Simulation summary

Compound; Space group; lab value; Functional; Result
InBiBa2S5; Cmc21; a = 4.253, b = 18.252, c = 12.685 Å (293 K, diffraction, on the paper's own axes); PBE; "lattice constant b 18.577 Å; lattice constant c 12.957 Å"
SiS2-type beryllium dichloride; -; a = 5.285, b = 9.807, c = 5.227 Å (diffraction, on the paper's own axes); r2SCAN; "lattice constant b 10.058 Å; lattice constant c 5.237 Å"
potassium trihydrogen selenite (KH3Se2O6); Pbcn; -; PBEsol; lattice constant b 6.261 Å
ZrI3; Pmmn; a = 6.679, b = 12.594, c = 7.292 Å (293 K, diffraction, on the paper's own axes); r2SCAN; lattice constant b 13.130 Å
chromium trichloride (CrCl3); C2/m; a = 5.967, b = 10.332, c = 6.131 Å (single crystal, 293 K, single-crystal X-ray diffraction, on the paper's own axes); PBEsol; "lattice constant b 10.277 Å; lattice constant c 6.429 Å; cell angle β 106.83 degrees"
lithium perchlorate (LiClO4); Pnma; a = 8.657, b = 6.913, c = 4.832 Å (diffraction, on the paper's own axes); PBEsol; "lattice constant b 6.859 Å; lattice constant c 4.864 Å"
monoclinic copper germanium sulphide; -; a = 6.439, b = 11.307, c = 6.42 Å (polycrystal, powder XRD, on the paper's own axes); r2SCAN; "lattice constant b 11.213 Å; lattice constant c 6.442 Å; cell angle β 108.99 degrees"
In3AgK2Se6; C2/c; -; r2SCAN; "lattice constant b 11.765 Å; lattice constant c 21.442 Å; cell angle β 98.15 degrees"
paraelectric antimony sulfide iodide; -; a = 8.49, b = 4.16, c = 10.1 Å (diffraction, on the paper's own axes); r2SCAN; "lattice constant b 4.115 Å; lattice constant c 10.528 Å"
Ba3P3O10Cl; Pca21; a = 14.277, b = 5.597, c = 14.159 Å (293 K, diffraction, on the paper's own axes); r2SCAN; "lattice constant b 5.608 Å; lattice constant c 14.198 Å"
Sr4V2O4(Se2O5)(SeO3)4; Fdd2; a = 12.158, b = 25.161 Å (single crystal, 296 K, single-crystal X-ray diffraction, on the paper's own axes); PBE; "lattice constant b 26.128 Å; lattice constant c 13.278 Å"
Li2WO6Te; P21/c; -; PBEsol; "lattice constant b 12.939 Å; lattice constant c 8.498 Å; cell angle β 125.23 degrees"
M'-YTaO4; P2/c; a = 5.295, b = 5.46, c = 5.108 Å (M' monoclinic, 300 K, P2/a setting, powder XRD, on the paper's own axes); r2SCAN; "lattice constant b 5.463 Å; lattice constant c 5.304 Å; cell angle β 96.50 degrees"
monoclinic strontium chromate(VI); -; b = 7.375 Å (single crystal, single-crystal X-ray diffraction, on the paper's own axes); PBEsol; "lattice constant b 7.370 Å; lattice constant c 8.535 Å; cell angle β 126.29 degrees"
diindium tritelluride (In2Te3); Imm2; -; r2SCAN; "lattice constant b 13.319 Å; lattice constant c 6.351 Å"
Pb2V2O11Se2; P-1; -; PBE; "lattice constant b 7.299 Å; lattice constant c 10.091 Å; cell angle β 93.16 degrees; cell angle γ 95.39 degrees"
GdScO3; Pnma; a = 5.745, b = 7.931, c = 5.481 Å (orthorhombic perovskite, Pnma setting, powder X-ray diffraction, on the paper's own axes); PBEsol; "lattice constant b 7.900 Å; lattice constant c 5.447 Å"
InI; Cmcm; a = 4.763, b = 12.781, c = 4.909 Å (diffraction, on the paper's own axes); r2SCAN; lattice constant b 12.875 Å
C54 TiSi2; Fddd; a = 4.8, b = 8.27, c = 8.55 Å (quoted from Rosenkranz and Frommeyer, on the paper's own axes); PBEsol; "lattice constant b 8.170 Å; lattice constant c 8.514 Å"
Li2SO4·H2O; P21; a = 5.448, b = 4.834, c = 8.141 Å (single crystal, 90 K, single-crystal X-ray diffraction, on the paper's own axes); PBEsol; "lattice constant b 4.804 Å; lattice constant c 8.183 Å; cell angle β 106.73 degrees"
Sr2SnS3F2; Pnma; a = 5.936, b = 18.842, c = 5.949 Å (diffraction, on the paper's own axes); PBE; "lattice constant b 19.098 Å; lattice constant c 6.028 Å"
dithorium trisulfide (Th2S3); Pnma; a = 10.99, b = 3.96, c = 10.85 Å (diffraction, on the paper's own axes); PBE; "lattice constant b 3.933 Å; lattice constant c 10.906 Å"
Al4W; Cm; -; PBE; "lattice constant b 17.821 Å; lattice constant c 5.243 Å; cell angle β 99.98 degrees"
PbCrO4; P21/c; b = 7.434 Å (290 K, time-of-flight neutron powder diffraction, on the paper's own axes); PBEsol; "lattice constant b 7.418 Å; lattice constant c 8.680 Å; cell angle β 126.84 degrees"